Gd3Pd7P4 (C2/m): calculated and measured properties

### Volume
| source | value | notes |
|---|---|---|
| PBE+U | 17.15 Å³/atom | calculated |
| DFT-r2SCAN | 16.86 Å³/atom | calculated |
| experiment | 16.67 Å³/atom | 293 K, diffraction |